{"compound": "ordered In0.625Ga0.125Al0.25As0.75Sb0.25", "space_group": "Pm, #6", "system": "on the lattice of In5GaAl2P6Sb2", "method": "r²SCAN", "average distance from each atom to its closest neighbor [Å]": 2.515, "mean As-site bond distance (CN = 4) [Å]": 2.526}
{"compound": "indium metal", "space_group": "I4/mmm, #139", "method": "GGA-PBEsol", "atomic volume [Å^3/atom]": 26.0, "experimental value": "volume 25.49 Å³/atom (diffraction)"}
{"compound": "Mg2SrCO", "space_group": "P3m1, #156", "system": "-2.4% biaxial strain in the (10-10) plane", "method": "GGA-PBEsol", "remark": "without LO-TO splitting", "highest Γ-point phonon frequency [cm⁻¹]": 523}
{"compound": "AlGa2PAs2", "space_group": "P3m1, #156", "system": "-1.2% uniaxial strain along [0001]", "method": "MACE-MPA-0 (machine-learned potential)", "atomic volume [Å^3/atom]": 22.4}
{"compound": "ordered Mg0.5Zn0.5Te0.25Se0.75", "space_group": "Fmm2, #42", "method": "GGA-PBE", "reciprocal of the direction-averaged inverse hole effective mass [m₀]": 0.359}
{"compound": "CdCl2-type nickelous chloride", "system": "+2% biaxial strain in the (0001) plane, other dimensions held", "method": "r²SCAN+rVV10", "lowest optical-branch frequency at the BZ center (negative for an imaginary mode) [cm⁻¹]": 171.5}
{"compound": "NbLaS4", "space_group": "Cm, #8", "method": "PBE+D3(BJ)", "remark": "doubtful", "electronic density of states near the Fermi level (within about 0.2 eV) [states/eV per atom]": 0.278}
{"compound": "AlBN2", "space_group": "P3m1, #156", "system": "-1.5% biaxial strain in the (0001) plane", "method": "HSE06@PBE", "computed direct gap Eg,dir [eV]": 5.707}
{"compound": "ordered Sn0.5Ge0.5Si2N4", "space_group": "Pm, #6", "method": "SevenNet-l3i5+D3(BJ) (machine-learned potential)", "Voigt–Reuss–Hill shear modulus [GPa]": 75.46, "aggregate Young's modulus Y (VRH) [GPa]": 196.9, "polycrystalline Poisson's ratio ν (Hill average)": 0.305, "Vickers hardness (empirical model) [GPa]": 11.39, "isotropic aggregate VP [km/s]": 7.992, "polycrystalline transverse sound velocity [km/s]": 4.234}
{"compound": "zinc blende ZnO", "method": "r²SCAN", "remark": "doubtful: it includes the strain energy of another functional's geometry", "ΔE relative to P42/mnm [meV atom⁻¹]": -24.32}
{"compound": "C11b CuHf2", "method": "SevenNet-l3i5 (machine-learned potential)", "atomic volume [Å^3/atom]": 18.7, "experimental value": "volume 18.64 Å³/atom (diffraction)"}
{"compound": "SnGe", "space_group": "F-43m", "system": "at 2 GPa", "method": "r²SCAN+rVV10", "electronic density of states near the Fermi level (within about 0.2 eV) [states/eV per atom]": 0.008}